Simulation summary

According to PBEsol, barium strontium platinum oxide (BaSrPt2O6) (P3m1, no. 156) has a V/N of 14.9 Å³/atom.
At the rVV10 level, CO2 (Pa-3) shows a V/N of 13.9 Å³/atom. Experiment gives it a volume of 14.82 Å³/atom (150 K, diffraction).
At the HSE06 level, SrSn2Se3 (Immm) shows a V/N of 28.6 Å³/atom.
At the r²SCAN+D3(BJ) level, tungsten selenide (WSe2) (P-6m2, no. 187) shows a V/N of 22.4 Å³/atom. Experiment gives WSe2 (P63/mmc) a volume of 20.26 Å³/atom (diffraction).